With DFT-PBE, we obtain for Hf<sub>4</sub>Zr<sub>3</sub>Mn (Pmm2, orthorhombic) (+2.25% shear strain between [001] and [010]) a mean distance to the nearest neighbour of 3.007 Å, a shortest distance from Hf to its first shell of neighbours of 2.920 Å and a longest distance from Hf to its first shell of neighbours of 3.246 Å.
With DFT (LDA), we obtain for CdSnCl4 (C2/m) a volume of 25.2 Å³ per atom.
With HSE06@PBE, we obtain for an atomically thin sheet of tin monoxide (SnO) an ionization potential of 6.01 eV.
Calculations on SnSeTe (P3m1, trigonal) (+2% biaxial strain in the (0001) plane, other dimensions held) with PBE+D3(BJ) yield a density of states within about 0.2 eV of the Fermi level of 0.539 states/eV per atom, a mean Fermi velocity of 6.960 10⁵ m/s, an energy relative to the unstrained cell of 7.422 meV/atom and a mean in-plane stress, positive in tension of 2.203 GPa.
With PET-OMAD-S (machine-learned potential), we obtain for Ta<sub>2</sub>WN<sub>3</sub> (P-62m, hexagonal) an elastic constant C44 of 189.2 GPa.
Measurements on unstrained Ni3TeO6 (R3) find an ordered moment of 1.93 μB (for Ni, 1.5 K, neutron powder diffraction). With SCAN, we obtain for nickel orthotellurate (Ni<sub>3</sub>TeO<sub>6</sub>) (R3, rhombohedral) (-3% biaxial strain in the (0001) plane, other dimensions held) a largest spin moment on one atom of 1.660 μB.
Calculations on Cd<sub>2</sub>MnZnS<sub>4</sub> (Cm, monoclinic) with PBEsol+U yield a largest spin moment on one atom of 4.264 μB.
When unstrained Ag2O (Pn-3m) is measured, the highest zone-centre phonon is 540 cm⁻¹ (powder, 300 K, far-infrared absorption). With PET-MAD-S 1.6 (machine-learned potential), we obtain for cubic silver oxide (Pn-3m, cubic) (-0.75% uniaxial strain along [110]) (remark: without LO-TO splitting) a top optical phonon of 544 cm⁻¹.
With revPBE, we obtain for SrVBi2 (I4/mmm) (-0.5% biaxial strain in the (001) plane) a net moment of 0.74 μB per atom.
Calculations on HfTi<sub>3</sub>NbN<sub>5</sub> (I4mm, tetragonal) with DFT (r2SCAN) yield a lattice constant a of 3.071 Å, a lattice constant c of 21.76 Å, a density of 7.847 g/cm³ and a mean distance to the nearest neighbour of 2.124 Å.
Calculations on L10 AuCu (P4/mmm, tetragonal) (+1% biaxial strain in the (001) plane, other dimensions held) with DFT-PBEsol (remark: without LO-TO splitting) yield a top optical phonon of 192 cm⁻¹.
Calculations on MgNi<sub>4</sub>S<sub>8</sub> (R-3m, rhombohedral) with PET-OMat-S (machine-learned potential) yield a volume of 17.9 Å³ per atom.
Calculations on YScInN<sub>3</sub> (P3m1, trigonal) with DFT-PBE (remark: doubtful) yield a hole mass (harmonic mean over directions) of 0.418 m_e.
Calculations on Ni<sub>3</sub>Sn<sub>2</sub>Bi<sub>2</sub> (Cm, monoclinic) (+2% uniaxial strain along [100]) with DFT-PBE yield a lattice constant a of 12.94 Å, a lattice constant b of 4.112 Å, a lattice constant c of 5.444 Å, a density of 9.797 g/cm³, a mean distance to the nearest neighbour of 2.651 Å and a shortest distance from Ni to its first shell of neighbours of 2.567 Å.
With optB88-vdW, we obtain for SnWTe8 (P422) an energy of formation of 0.14 eV per atom.
With DFT (r2SCAN), we obtain for AgCuIn<sub>4</sub> (I422, tetragonal) (+3% uniaxial strain along [001], other dimensions held) a lowest optical phonon at the zone centre (negative if imaginary) of 54.59 cm⁻¹.
With DFT (LDA), we obtain for NaAgCuF4 (Pc) a calculated band gap of 0.50 eV.
With PBE+D3, we obtain for In<sub>3</sub>PAsSb (P3m1, trigonal) a volume of 30.3 Å³ per atom.
Measurements on CuInS2 (I-42d) at ambient pressure find a volume of 21.22 Å³/atom (diffraction). Calculations on CuAu-ordered copper indium sulfide (P-4m2, tetragonal) (at 2 GPa) with r2SCAN+D4 yield a volume of 20.5 Å³ per atom.
With MACE-MPA-0 (machine-learned potential), we obtain for Pb<sub>2</sub>SnTiO<sub>6</sub> (I4mm, tetragonal) a volume of 13.5 Å³ per atom.
Calculations on MnNi<sub>2</sub> (I4/mmm, tetragonal) with DFT-PBE yield a density of 8.090 g/cm³, a mean distance to the nearest neighbour of 2.510 Å, a lattice constant a of 2.638 Å, a lattice constant c of 10.16 Å and a mean distance from the Mn site to its 10 nearest neighbours of 2.551 Å.
Calculations on LiAgCl2 (R-3m) (+1.6% uniaxial strain along [1-100], other dimensions held) with DFT-PBEsol yield a calculated band gap of 2.42 eV.
Calculations on Bi<sub>3</sub>SbTe<sub>6</sub> (R3m, rhombohedral) (-0.5% biaxial strain in the (001) plane) with PBE+D3 yield a calculated band gap of 0.22 eV.
With DFT-PBEsol, we obtain for GeNiSi (F-43m, cubic) (on the lattice of CoNiSi) a density of states within about 0.2 eV of the Fermi level of 0.284 states/eV per atom, a mean Fermi velocity of 7.205 10⁵ m/s and a largest spin moment on one atom of 0.000 μB.
With SevenNet-l3i5 (machine-learned potential), we obtain for Ta<sub>2</sub>V<sub>3</sub>C<sub>5</sub> (P-6m2, hexagonal) a lowest optical phonon at the zone centre (negative if imaginary) of 57.20 cm⁻¹.
Calculations on In<sub>6</sub>SbAs<sub>5</sub> (P3m1, trigonal) (-3% uniaxial strain along [0001]) with DFT (r2SCAN) yield a mean transverse strain of 0.730 %.
With DFT-PBEsol, we obtain for KLaZr2O6 (I-42m) (+2.4% biaxial strain in the (001) plane) a volume of 14.1 Å³ per atom.
Calculations on Ni<sub>2</sub>NBr (P-4m2, tetragonal) with DFT-PBEsol yield an energy of formation of 0.15 eV per atom.
Experiment gives unstrained WS2 (R3m) a volume of 17.74 Å³/atom (diffraction). Calculations on 3R-WS2 (R3m) (-1.6% uniaxial strain along [11-20]) with MACE-MPA-0+D3(BJ) (machine-learned potential) yield a volume of 17.5 Å³ per atom.
With DFT (r2SCAN), we obtain for LaFeSi (P4/nmm, tetragonal) (at 10 GPa) a volume of 17.7 Å³ per atom.
With DFT (r2SCAN), we obtain for TaVN<sub>2</sub> (P3m1, trigonal) a volume of 11.4 Å³ per atom.
With DFT-PBEsol, we obtain for MnCoNi2 (Pmmm) (-2.4% biaxial strain in the (001) plane, other dimensions held) (remark: not the ground state) a calculated band gap of 0.00 eV.